DFT results

1T-SnSe2, (0001)-plane biaxial strain: +3%
functional: rev-vdW-DF2
V/N: 27 Å³/atom
experiment: unstrained SnSe2 (P-3m1): volume 25.64 Å³/atom (diffraction)

BiMn2SbO6 (R3), without spin polarization
functional: PBEsol+U
V/N: 11 Å³/atom

anti-NiAs-type NbN, (0001)-plane biaxial strain: -1%
functional: PBE
V/N: 11 Å³/atom
experiment: unstrained NbN (P63/mmc): volume 10.55 Å³/atom (diffraction)

CdZn4Te5 (I-4m2)
functional: bond-order (force field)
V/N: 29 Å³/atom